Tl3TaS4 (No. 217)
functional: HSEsol
calculated band gap: 3.14 eV
observed: band gap = 2.6 eV

colquiriite LiCAF
functional: SCAN
polycrystalline shear modulus G: 40.5 GPa
E_iso: 104 GPa
Poisson coefficient ν in the isotropic approximation: 0.286
C11: 136 GPa
C13: 60.1 GPa
C33: 113 GPa
observed: Young's modulus = 96 GPa

EuIn2As2 (No. 194)
functional: r2SCAN+D4
formation energy from the elements: -0.80 eV per atom

dimolybdenum nitride (Mo2N) (No. 141)
functional: revPBE+D3
polycrystalline shear modulus G: 105 GPa
E_iso: 285 GPa
Poisson coefficient ν in the isotropic approximation: 0.354
C11: 615 GPa
C12: 157 GPa
C13: 240 GPa
observed: Mo2N (fcc, Fm-3m): Young's modulus = 401 GPa (film, nanoindentation)

CdI2-type zirconium diselenide
functional: PBE0
remark: the highest of several in any direction
long-wavelength LO phonon frequency ωLO: 270 1/cm

BaSrTi2O6 (Fm-3m)
functional: PBE
formation energy from the elements: -3.11 eV per atom

chromium(III) sulfate (Cr2(SO4)3) (No. 148)
functional: vdW-DF-cx
formation energy from the elements: -1.54 eV per atom
observed: formation enthalpy = -2931 kJ/mol (298 K)

SrGe2 (P-3m1)
functional: r2SCAN0
volume: 25.1 A^3/atom
observed: volume = 25.11 Å³/atom (diffraction)

RbSb (P212121)
functional: optB88-vdW
unit cell dimension a: 7.242 angstrom
b-axis length: 7.292 angstrom
lattice parameter c: 12.811 angstrom
observed: a = 7.315, b = 7.197, c = 12.815 Å (on the paper's own axes)

B11 TiAg
functional: B3LYP
volume: 18.0 A^3/atom
observed: TiAg (P4/mmm): volume = 17.17 Å³/atom (diffraction)

cubic Laves phase LaRu2
functional: B3LYP
formation energy from the elements: -0.23 eV per atom

weissbergite (TlSbS2) (P-1), on the r2SCAN+rVV10 structure
functional: r2SCAN+rVV10 with independent particles and HSE06's gap
remark: at long wavelengths
optical refractive index: 3.06
double refraction: 0.488

cubic rubidium borohydride (No. 216)
functional: vdW-DF-cx
C33: 32.9 GPa
C44: 5.2 GPa
C66: 5.2 GPa

tetragonal barium peroxide
functional: r2SCANh
calculated direct gap Eg^dir: 3.50 eV

zinc blende aluminum arsenide, on the r2SCAN structure
functional: RPA
atomization energy per atom: 3.69 eV per atom
observed: cohesive energy = 178 kcal/mol (four-coordinate structure)

argyrodite-type Ag7AsS6
functional: optB86b-vdW
unit cell dimension a: 10.450 angstrom
observed: a = 10.475 Å (diffraction)

wurtzite zinc oxide (No. 186)
functional: revTPSS
bulk modulus B0: 140 GPa
observed: bulk modulus = 139.4 GPa (wurtzite)

Cs2W3O9(TeO3) (No. 173)
functional: r2SCAN, corrected for spin-orbit coupling
formation energy from the elements: -2.18 eV per atom

Ba2ZnV2O8 (No. 14), on the r2SCAN structure
functional: DD-r2SCANH with spin-orbit coupling
calculated direct gap Eg^dir: 6.50 eV

CsLu7S11 (No. 64)
functional: revPBE
calculated direct gap Eg^dir: 2.15 eV

CsCu2I3 (No. 63)
functional: BEEF-vdW
volume: 39.8 A^3/atom
observed: volume = 35.30 Å³/atom (diffraction)

C15 TaV2 (Fd-3m)
functional: BLYP
net spin moment: 0.00 μ_B/atom

Ca4GdO(BO3)3 (Cm)
functional: PBE
ε_inf: 3.23

Bi12GeO20 (I23)
functional: r2SCAN+rVV10, corrected for spin-orbit coupling
calculated band gap: 2.56 eV
observed: band gap = 3.25 eV (optical)